- Ir2O8RuW in No. 65, under biaxial strain of -3% in the (100) plane: MACE-MPA-0 (machine-learned potential) average volume per atom 10.9 Å³ per atom
- Fe2GdGe2Ru2 in No. 58: PBE+U average volume per atom 15.6 Å³ per atom
- Ta5Pt3Si8 in Pm, +2.25% biaxial strain in the (001) plane: r2SCAN average volume per atom 15.4 Å³ per atom
- α-quartz O2Si, under biaxial strain of +2% in the (0001) plane: Vashishta (force field) average volume per atom 12.9 Å³ per atom; vs lab value: unstrained O2Si (P3221): volume 12.55 Å³/atom (diffraction)
- Ge2HfSi2Ti in No. 5: PBE average volume per atom 16.2 Å³ per atom
- CCrFeN in No. 156: MACE-MPA-0 (machine-learned potential) average volume per atom 9.2 Å³ per atom
- C2Zr3 in No. 194: r2SCAN average volume per atom 15.9 Å³ per atom
- Mo2Si8TaW in No. 119, under biaxial strain of +1% in the (001) plane: PBE average volume per atom 14.1 Å³ per atom